{"formula": "LiPdH", "sg": "P4/mmm, No. 123", "case": "compare: mixture", "xc": "RPBE", "volume in RPBE [Å³ per atom]": 10.69, "formation energy in RPBE [eV per atom]": -0.360}
{"formula": "SrPd2Zn2", "sg": "I4/mmm, No. 139", "case": "compare: mixture", "xc": "RPBE", "volume in RPBE [Å³ per atom]": 21.38, "formation energy in RPBE [eV per atom]": -0.543}
{"formula": "PbBiTe", "sg": "P3m1, No. 156", "case": "compare: mixture", "xc": "RPBE", "volume in RPBE [Å³ per atom]": 35.63, "formation energy in RPBE [eV per atom]": 0.029}
{"formula": "kotulskite (PdTe)", "sg": "P63/mmc", "case": "compare: mixture", "xc": "RPBE", "volume in RPBE [Å³ per atom]": 22.65, "formation energy in RPBE [eV per atom]": -0.315, "measured": "volume = 21.17 Å³/atom (diffraction), formation enthalpy = -39 kJ/mol (298 K)"}
{"formula": "SrCu", "sg": "P63/mmc", "case": "compare: elements", "xc": "RPBE", "volume in RPBE [Å³ per atom]": 33.15, "formation energy in RPBE [eV per atom]": -0.120}
{"formula": "TiSiS", "sg": "P4/nmm, No. 129", "case": "compare: mixture", "xc": "RPBE", "volume in RPBE [Å³ per atom]": 15.30, "formation energy in RPBE [eV per atom]": -0.887}
{"formula": "BaHF", "sg": "P4/nmm", "case": "compare: mixture", "xc": "RPBE", "volume in RPBE [Å³ per atom]": 19.09, "formation energy in RPBE [eV per atom]": -2.053}
{"formula": "LiCa2NpO6", "sg": "P21/c", "case": "compare: mixture", "xc": "RPBE", "volume in RPBE [Å³ per atom]": 14.20, "formation energy in RPBE [eV per atom]": -2.601}
{"formula": "Cu4Zn3Ga", "sg": "Im-3m, No. 229", "case": "compare: elements", "xc": "RPBE", "volume in RPBE [Å³ per atom]": 13.63, "formation energy in RPBE [eV per atom]": -0.080}
{"formula": "CaF2", "sg": "Pnma", "case": "compare: structure", "xc": "RPBE", "volume in RPBE [Å³ per atom]": 13.89, "formation energy in RPBE [eV per atom]": -3.728, "measured": "CaF2 (Fm-3m): volume = 13.50 Å³/atom (100 K, diffraction), formation enthalpy = -4.196 eV/atom"}